First-principles data

compound, symmetry, case, measured, functional, result
Sc2Ge3Te6, R3m, -1% biaxial strain in the (0001) plane, -, rev-vdW-DF2, lattice constant a 4.046 Å; lattice constant c 65.58 Å; density 5.751 g/cm³; mean distance to the nearest neighbour 2.826 Å; shortest distance from Ge to its first shell of neighbours 2.771 Å; longest distance from Ge to its first shell of neighbours 2.791 Å
Sn4S5Se3, P3m1, -1.5% biaxial strain in the (0001) plane, -, PBE+D3(BJ), lattice constant a 3.674 Å; lattice constant c 23.93 Å; density 5.178 g/cm³; mean distance to the nearest neighbour 2.619 Å; shortest distance from S to its first shell of neighbours 2.583 Å; longest distance from S to its first shell of neighbours 2.589 Å
Co5SbO8, R-3m, -, -, PBE+U, lattice constant a 5.985 Å; lattice constant c 15.22 Å
Ca2PbSnO6, I4/m, 6 GPa, -, DFT-r2SCAN, lattice constant a 5.583 Å; lattice constant c 8.237 Å; density 6.493 g/cm³; mean distance to the nearest neighbour 2.117 Å; mean distance from the Ca site to its 8 nearest neighbours 2.622 Å
TiSTe, P-6m2, -, -, rVV10, lattice constant a 3.520 Å; lattice constant c 13.11 Å; density 4.899 g/cm³; mean distance to the nearest neighbour 2.651 Å
PbSnSbBi, R3m, -, -, DFT-PBE, lattice constant a 4.911 Å; lattice constant c 19.95 Å; density 7.850 g/cm³; mean distance to the nearest neighbour 3.209 Å; shortest distance from Bi to its first shell of neighbours 3.232 Å; longest distance from Bi to its first shell of neighbours 3.377 Å
ordered Ge0.25Si0.75O2, C2, "biaxial ε_∥ = -1%, (001) plane", -, DFT-PBE, lattice constant a 7.134 Å; lattice constant b 7.131 Å; lattice constant c 7.104 Å; density 2.618 g/cm³; mean distance to the nearest neighbour 1.639 Å; shortest distance from Ge to its first shell of neighbours 1.753 Å
Sr2SiCO6, R32, "biaxial ε_∥ = +2%, (0001) plane", -, DFT-PBE, lattice constant a 5.585 Å; lattice constant c 17.77 Å; density 3.232 g/cm³; mean distance to the nearest neighbour 1.658 Å; shortest distance from Sr to its first shell of neighbours 2.517 Å; longest distance from Sr to its first shell of neighbours 2.632 Å
KMn3TaO9, Pmn21, -, -, PBE+U, lattice constant a 3.849 Å; lattice constant b 6.253 Å; lattice constant c 14.70 Å
ordered Ta0.5Nb0.5C, P4/mmm, -, -, DFT-r2SCAN, lattice constant a 3.164 Å; lattice constant c 4.476 Å; density 11.04 g/cm³; mean distance to the nearest neighbour 2.237 Å; shortest distance from C to its first shell of neighbours 2.237 Å; longest distance from C to its first shell of neighbours 2.238 Å
ordered AlP0.25As0.75, Pmm2, -, -, DFT-PBEsol, lattice constant a 3.982 Å; lattice constant b 7.965 Å; lattice constant c 5.618 Å; density 3.389 g/cm³; mean distance to the nearest neighbour 2.417 Å; shortest distance from As to its first shell of neighbours 2.450 Å
NiMn, P4/mmm, uniaxial strain ∥ [001]: +1.5%, "unstrained NiMn (P4/mmm): a = 2.61, c = 3.49 Å (diffraction)", DFT-PBEsol, lattice constant a 2.465 Å; lattice constant c 3.626 Å; density 8.564 g/cm³; mean distance to the nearest neighbour 2.465 Å; shortest distance from Ni to its first shell of neighbours 2.465 Å; longest distance from Ni to its first shell of neighbours 2.515 Å
ordered HfS1.25Se0.75, Cm, 4 GPa, -, PBE+D3(BJ), lattice constant a 23.53 Å; lattice constant b 3.588 Å; lattice constant c 6.205 Å; density 7.284 g/cm³; mean distance to the nearest neighbour 2.547 Å; mean distance from the Hf site to its 6 nearest neighbours 2.565 Å
cubic CsPbBr3, Pm-3m, -, "a = 5.874 Å (cubic perovskite); CsPbBr3 (orthorhombic, Pnma): density = 4.86 g/cm³", DFT-PBE, lattice constant a 6.006 Å; density 4.444 g/cm³; mean distance to the nearest neighbour 3.252 Å; shortest distance from Pb to another atom 3.003 Å
CdSn2ZnO4, P4mm, 6 GPa, -, PBE+D3(BJ), lattice constant a 3.931 Å; lattice constant c 14.74 Å; density 6.986 g/cm³; mean distance to the nearest neighbour 2.156 Å; shortest distance from Cd to its first shell of neighbours 2.171 Å; longest distance from Cd to its first shell of neighbours 2.176 Å
TaNbN2, P-6m2, -, -, DFT-PBEsol, lattice constant a 2.929 Å; lattice constant c 11.46 Å; density 11.77 g/cm³; mean distance to the nearest neighbour 2.212 Å; shortest distance from Ta to its first shell of neighbours 2.209 Å; longest distance from Ta to its first shell of neighbours 2.218 Å